Q: What does MS2 give for ordered Sn0.25Si0.75 [No. 115] ([100], [001] shear strain component = +3.6%)?
A: The calculated smallest direct gap is 0.843 eV.

Q: What does HSE06@PBE give for PbSrZr2O6 [No. 38]?
A: The calculated smallest direct gap is 5.093 eV.

Task: estimate the r2SCAN result for ordered Zr0.25Ti0.75O2 [No. 12] (12 GPa).
Answer: calculated smallest direct gap 2.932 eV

Q: What does LDA give for ordered GaP0.5As0.25Sb0.25 [No. 25] (remark: doubtful: the gap is so narrow that the bands may be crossed or inverted)?
A: The calculated smallest direct gap is 0.071 eV.

Task: estimate the TASK result for Rb2CuSbCl6 [No. 164] (6 GPa).
Answer: calculated smallest direct gap 2.199 eV

Task: estimate the HSE06 result for ordered Cu3Ta0.5Nb0.5Se4 [No. 111].
Answer: calculated smallest direct gap 2.563 eV

Measurements on unstrained Cs2O (R-3m) find a smallest direct gap of 2.2 eV (powder, 4.2 K, optical absorption).
Task: estimate the HSE06@PBE result for anti-CdCl2-type Cs2O [R-3m] (+1.2% biaxial strain in the (0001) plane).
Answer: calculated smallest direct gap 2.911 eV

Task: estimate the HSE06@PBE result for Pb2AlNbO6 [No. 123] (+2% (001) biaxial strain).
Answer: calculated smallest direct gap 2.356 eV

Q: What does HSE06@PBE give for Ga5AlP5As [No. 8] (+1% (001) biaxial strain)?
A: The calculated smallest direct gap is 1.673 eV.

Q: What does HSE06@PBE give for Hf2GeSiO8 [I-4]?
A: The calculated smallest direct gap is 6.727 eV.

When unstrained Se (P3221) is measured, the smallest direct gap is 1.95 eV (at an unstated temperature).
Q: What does LDA (VWN) give for trigonal Se [No. 154] (-2.4% (0001) biaxial strain) (remark: doubtful: the gap is so narrow that the bands may be crossed or inverted)?
A: The calculated smallest direct gap is 0.175 eV.

As measured, unstrained GeO2 (rutile, P42/mnm) has a band gap of 4.68 eV (10 K, optical absorption).
Task: estimate the HSE06@PBE result for ideal β-cristobalite GeO2 (-1% (110) biaxial strain).
Answer: calculated smallest direct gap 4.471 eV

Task: estimate the HSE06@PBE result for Ge2HfN4 [No. 6].
Answer: calculated smallest direct gap 2.922 eV

In the lab, HfO2 (phase not stated) shows a smallest direct gap of 5.9 eV.
Q: What does revTPSS give for HfO2 [P42/nmc]?
A: The calculated smallest direct gap is 4.754 eV.

Q: What does GW (G₀W₀@PBE) give for ordered Hf0.5Zr0.5O2 [No. 115] (+1% (110) biaxial strain)?
A: The calculated smallest direct gap is 5.846 eV.

Q: What does r2SCAN give for HfGeTi2O8 [No. 3] (-1.2% (001) biaxial strain)?
A: The calculated smallest direct gap is 3.316 eV.

Q: What does HSE06@PBE give for Ca4PBiO [I4mm] (+1% biaxial strain in the (100) plane)?
A: The calculated smallest direct gap is 1.996 eV.

Q: What does PBE give for Y2HgSe4 [P3m1] (at 1.5 GPa)?
A: The calculated smallest direct gap is 0.184 eV.

Q: What does PBEsol give for AlHf2VO8 [No. 82]?
A: The calculated smallest direct gap is 1.766 eV.

Task: estimate the HSE03 result for ordered GaP0.5Sb0.5 [No. 160] (8 GPa).
Answer: calculated smallest direct gap 0.281 eV

Q: What does LDA give for a 2D slab of GeSb2Se2Te2 (uniaxial strain of +1.5% parallel to the shortest primitive vector, no Poisson relaxation)?
A: The calculated smallest direct gap is 0.411 eV.

Task: estimate the rVV10 result for InScSeTe2 [R3m] (remark: doubtful: the gap is so narrow that the bands may be crossed or inverted).
Answer: calculated smallest direct gap 0.928 eV

Task: estimate the HSE06@PBE result for InGaSSe [P-6m2] (+1% biaxial strain in the (0001) plane).
Answer: calculated smallest direct gap 1.087 eV

Task: estimate the r²SCAN+rVV10 result for Hf3S4Se2 [No. 156].
Answer: calculated smallest direct gap 1.659 eV

Q: What does PBE+D3(BJ) give for ordered Ge0.25Si0.75O2 [No. 115]?
A: The calculated smallest direct gap is 4.793 eV.

In the lab, unstrained FeSi (cubic FeSi (B20), P213) shows a smallest direct gap of 0.07 eV (single crystal, 7 K, spectroscopic ellipsometry).
Q: What does GW (G₀W₀@PBE) give for epsilon-FeSi (-1% (111) biaxial strain)?
A: The calculated smallest direct gap is 0.286 eV.

Experimentally, Sr2MgWO6 (I4/m) has an optical gap of 3.6 eV (at room temperature, from the onset of optical absorption).
Task: estimate the HSE06@PBE result for cubic double perovskite Sr2MgWO6.
Answer: calculated smallest direct gap 4.722 eV

Measurements on unstrained Si3N4 (cubic spinel, Fd-3m) find a band gap of 4.8 eV (powder, soft X-ray absorption and emission spectroscopy).
Q: What does HSE06@PBE give for beta-Si3N4 [No. 176] ([11-20], [1-100] shear strain component = +1.5%)?
A: The calculated smallest direct gap is 6.032 eV.

Q: What does PBE give for CdInAlO4 [No. 160] (10 GPa)?
A: The calculated smallest direct gap is 1.204 eV.

Measurements on HfSe2 (P-3m1) find a smallest direct gap of 2.02 eV (1T, reflectivity).
Q: What does GW (G₀W₀@PBE) give for 1T-HfSe2 [P-3m1]?
A: The calculated smallest direct gap is 2.137 eV.

Task: estimate the LDA result for a sheet of GaSbSTe2.
Answer: calculated smallest direct gap 0.731 eV

Measurements on unstrained ZnSe (cubic, F-43m) find a band gap of 2.8 eV.
Q: What does HSE06@PBE give for zinc blende ZnSe (-1.5% (001) biaxial strain)?
A: The calculated smallest direct gap is 2.136 eV.